DFT results

With r2SCAN+D4, we obtain for NaMg2AlS4 (space group I-42m, No. 121) a mean atomic volume of 22.3 Å³/atom.
With r²SCAN, we obtain for HfZrTaNb5S12 (space group P1, No. 1) a mean atomic volume of 21.4 Å³/atom.
With GGA-PBEsol, we obtain for PbGeSeTe (space group R3m) a mean atomic volume of 27.3 Å³/atom.
Calculations on Ca2Co4B4ON (space group Cmmm, No. 65) (+1.2% uniaxial strain parallel to [100]) with r²SCAN yield a mean atomic volume of 10.3 Å³/atom.
Calculations on Ca4BiTeSBr (space group I-4m2) with HSE yield a mean atomic volume of 30.0 Å³/atom.
In experiments on HgS (F-43m), the volume is 25.05 Å³/atom (diffraction). With GGA-PBEsol, we obtain for HgS (space group R3m) a mean atomic volume of 25.4 Å³/atom.
Calculations on La2GaSi2Ge (space group P-6m2, No. 187) with MS1 yield a mean atomic volume of 22.4 Å³/atom.
Calculations on Y2Sc2AlN5 (space group Immm) with PET-OMat-S (machine-learned potential) yield a mean atomic volume of 12.4 Å³/atom.